DFT-PBEsol predicts that orthorhombic TiVSi4 (#22) (-3.6% biaxial strain in the (100) plane) has a density of states within about 0.2 eV of the Fermi level of 0.280 states/eV per atom.

GW (G0W0 from PBE) gives tetragonal Al3As2Sb (#119) (+1.5% uniaxial strain along [001]) a calculated band gap of 1.7 eV.

DFT (LDA) gives hexagonal WC (#187) an elastic constant C33 of 1013 GPa, an elastic constant C44 of 326.8 GPa, a Poisson's ratio (Hill average) of 0.212, a longitudinal speed of sound in a polycrystal of 7.195 km/s, a transverse speed of sound in a polycrystal of 4.349 km/s and an elastic Debye temperature of 660.0 K. In the lab, it shows a C33 of 972 GPa (single crystal), a C44 of 328 GPa (single crystal), a Poisson's ratio of 0.22 (298 K), a longitudinal speed of sound of 7060 m/s, or 7.06 km/s (ceramic, hot-pressed armor-grade), a transverse speed of sound of 4.4 km/s (ceramic, 98.5% dense, sound velocity measurement) and a Debye temperature of 493 K (hexagonal, calorimetric, computed per mole of metal atoms, not per mole of all atoms, low-temperature specific heat).

DFT-r2SCAN gives orthorhombic Sr2CrMnO5 (#46) a magnetic moment of 0.8 μB/atom.

SCAN predicts that monoclinic CdSn2Se2Te (#5) (C2 order with 50% unlike pairs) (remark: doubtful: it includes the strain energy of another functional's geometry) has an energy relative to the Imm2 order of 1.815 meV/atom.

WC gives hexagonal AuZn3 (#187) (remark: doubtful) a mean Fermi velocity of 11.32 10⁵ m/s.

DFT-PBEsol gives rhombohedral BVSi2 (#160) (remark: doubtful: it includes the strain energy of another functional's geometry) a formation energy of 0.1 eV/atom.

r2SCAN+rVV10 predicts that monoclinic YSc2In2N5 (#8) (-1% biaxial strain in the (001) plane) has a hole mass (harmonic mean over directions) of 0.507 m_e.

SevenNet-l3i5 (machine-learned potential) predicts that orthorhombic Sc5InN6 (#65) (+2% biaxial strain in the (100) plane, other dimensions held) has an energy relative to the unstrained cell of 12.65 meV/atom and a mean in-plane stress, positive in tension of 8.088 GPa.

MS2 gives orthorhombic AuPb4 (#68) (started as Aea2) a formation energy of 0.0 eV/atom.

DFT-PBEsol gives Fe2CoMn (P2/m) a magnetic moment of 1.9 μB/atom.

PBE+U predicts that monoclinic Rb3MnGe2O7 (#15) has a lattice constant a of 9.031 Å, a lattice constant b of 18.38 Å, a lattice constant c of 7.232 Å and a β of the conventional cell of 122.9 °.